Simulation summary

With PBEsol, we obtain for Pt<sub>2</sub>IrNiSi<sub>4</sub> (Pm, monoclinic) a density of states at the Fermi energy of 0.245 states/eV per atom.

With MS2, we obtain for iridium ditelluride (P-3m1, trigonal) a density of states at the Fermi energy of 0.563 states/eV per atom and a mean carrier speed at the Fermi energy of 6.210 10⁵ m/s.

With PBE, we obtain for ZrTa (Cmmm, orthorhombic) a density of states at the Fermi energy of 1.682 states/eV per atom and a mean carrier speed at the Fermi energy of 4.170 10⁵ m/s.

Calculations on NbMn (Cmmm, orthorhombic) with WC yield a density of states at the Fermi energy of 1.174 states/eV per atom, a mean carrier speed at the Fermi energy of 3.768 10⁵ m/s, a spin polarization near the Fermi level of 41.97 % and a largest atomic spin magnetic moment of 0.943 Bohr magnetons.

Calculations on SnSSe (P-3m1, trigonal) with vdW-DF-cx yield a density of states at the Fermi energy of 0.410 states/eV per atom.

Calculations on nickel sulphide (Fm-3m, cubic) (-1% isotropic strain within the (001) plane) with WC (remark: doubtful: the result may have an error that comes from the set-up or the analysis) yield a density of states at the Fermi energy of 0.627 states/eV per atom.

With PBEsol, we obtain for Au2ZnSnTe4 (I-42m) (+3.38% shear strain between [110] and [001]) a density of states at the Fermi energy of 0.207 states/eV per atom, an energy difference ΔE with respect to the unstrained lattice of 2.395 meV atom⁻¹ and a τ of 0.745 GPa.

With PBE, we obtain for Si4Ge3C (P-43m) a density of states at the Fermi energy of 0.060 states/eV per atom.

Calculations on 1T-chromium ditelluride with rVV10 yield a density of states at the Fermi energy of 0.529 states/eV per atom, a mean carrier speed at the Fermi energy of 5.113 10⁵ m/s, a spin polarization near the Fermi level of 42.96 % and a largest atomic spin magnetic moment of 2.669 Bohr magnetons.

With r²SCAN, we obtain for ErNbC<sub>2</sub> (R-3m, rhombohedral) a density of states at the Fermi energy of 1.438 states/eV per atom, a mean carrier speed at the Fermi energy of 1.024 10⁵ m/s, a spin polarization near the Fermi level of -90.21 % and a largest atomic spin magnetic moment of 2.948 Bohr magnetons.

With LDA, we obtain for Mn<sub>3</sub>Pt (P6<sub>3</sub>/mmc, hexagonal) (+1.5% uniaxial strain parallel to [1-100]) (remark: doubtful) a density of states at the Fermi energy of 0.490 states/eV per atom.

With PBEsol, we obtain for In₂NiZn (P3̄m1) a density of states at the Fermi energy of 0.509 states/eV per atom, a VRH shear modulus G of 24.10 GPa, a Young's modulus (Voigt–Reuss–Hill average) of 65.48 GPa, a C11 of 107.5 GPa, a C12 of 52.28 GPa and a C13 of 58.50 GPa.

With MS2, we obtain for AgIn<sub>2</sub>N (P4/mmm, tetragonal) a density of states at the Fermi energy of 0.385 states/eV per atom and a mean carrier speed at the Fermi energy of 4.134 10⁵ m/s.

Calculations on indium monoantimonide (P6<sub>3</sub>/mmc, hexagonal) with PBEsol yield a density of states at the Fermi energy of 0.490 states/eV per atom, a mean carrier speed at the Fermi energy of 9.044 10⁵ m/s and a total energy per atom referenced to the zinc-blende (B3) structure of 107.8 meV atom⁻¹.

Calculations on Ta3Pt3Ge2Si (P-6) with r²SCAN yield a density of states at the Fermi energy of 0.548 states/eV per atom.

Calculations on PbSn<sub>9</sub> (C2, monoclinic) (pressurized to 2 GPa) with r²SCAN yield a density of states at the Fermi energy of 0.375 states/eV per atom.

Calculations on rock-salt ScP (Fm-3m) with r2SCAN+SOC yield a density of states at the Fermi energy of 0.107 states/eV per atom.

With WC, we obtain for rock-salt ZrN (Fm-3m) a density of states at the Fermi energy of 0.339 states/eV per atom and a mean carrier speed at the Fermi energy of 10.15 10⁵ m/s.

With PBE, we obtain for zinc-blende Sn<sub>0.5</sub>Ge<sub>0.5</sub> a density of states at the Fermi energy of 0.051 states/eV per atom and a total energy with respect to the R-3m structure of -76.92 meV atom⁻¹.

With PBE, we obtain for manganese monotelluride (Fm-3m, cubic) a density of states at the Fermi energy of 0.652 states/eV per atom, a mean carrier speed at the Fermi energy of 5.148 10⁵ m/s, a spin polarization near the Fermi level of -22.88 %, a VRH shear modulus G of 28.46 GPa, a Young's modulus (Voigt–Reuss–Hill average) of 69.49 GPa and a C11 of 96.21 GPa. Measurements on MnTe (F-43m) find a Young's modulus of 34 GPa (film, nanoindentation on the).

Calculations on ScCd3Ag4 (Im-3m) (on the lattice of Mg3ScAg4) with PBE yield a density of states at the Fermi energy of 0.497 states/eV per atom.

With r2SCAN+SOC, we obtain for Pd<sub>2</sub>AuAg (C2/m, monoclinic) (pressurized to 5 GPa) a density of states at the Fermi energy of 0.516 states/eV per atom and a mean carrier speed at the Fermi energy of 5.462 10⁵ m/s.

With PBEsol+D3(BJ), we obtain for Al3NSb2 (P3m1) (-2.4% biaxial strain in the (0001) plane) (remark: doubtful) a density of states at the Fermi energy of 0.373 states/eV per atom.

With PBE, we obtain for indium metal (Pm-3m, cubic) a density of states at the Fermi energy of 0.564 states/eV per atom, a C11 of 72.40 GPa, a C12 of 13.66 GPa and a C44 of -5.58 GPa.

Calculations on Ta<sub>2</sub>MoHg (Fm-3m, cubic) (pressurized to 12 GPa) with PBEsol (remark: doubtful) yield a density of states at the Fermi energy of 0.263 states/eV per atom and a mean carrier speed at the Fermi energy of 2.483 10⁵ m/s.

With PBE, we obtain for SrHfBi<sub>2</sub>Sb<sub>4</sub> (P4/mmm, tetragonal) (pressurized to 2 GPa) (remark: doubtful: the k-mesh, or the interpolation on it, may be too coarse) a density of states at the Fermi energy of 0.732 states/eV per atom.

With PBEsol, we obtain for CsEuGa<sub>4</sub>H<sub>4</sub> (P2/m, monoclinic) a density of states at the Fermi energy of 0.397 states/eV per atom, a spin polarization near the Fermi level of 59.86 % and a largest atomic spin magnetic moment of 6.472 Bohr magnetons.

Calculations on FeCoNi (I4mm, tetragonal) with r²SCAN yield a density of states at the Fermi energy of 0.901 states/eV per atom, a mean carrier speed at the Fermi energy of 3.035 10⁵ m/s, a spin polarization near the Fermi level of -71.29 % and a largest atomic spin magnetic moment of 2.893 Bohr magnetons.

Calculations on NbMoS<sub>2</sub>Se<sub>2</sub> (P3m1, trigonal) with rev-vdW-DF2 yield a density of states at the Fermi energy of 0.508 states/eV per atom.

Calculations on fcc palladium with LDA yield a density of states at the Fermi energy of 2.303 states/eV per atom and a mean carrier speed at the Fermi energy of 2.843 10⁵ m/s.

With AM05, we obtain for TaMoC<sub>2</sub> (R-3m, rhombohedral) a density of states at the Fermi energy of 0.429 states/eV per atom and a mean carrier speed at the Fermi energy of 6.214 10⁵ m/s.

With BLYP, we obtain for Zr<sub>3</sub>N (R-3c, rhombohedral) a density of states at the Fermi energy of 0.875 states/eV per atom.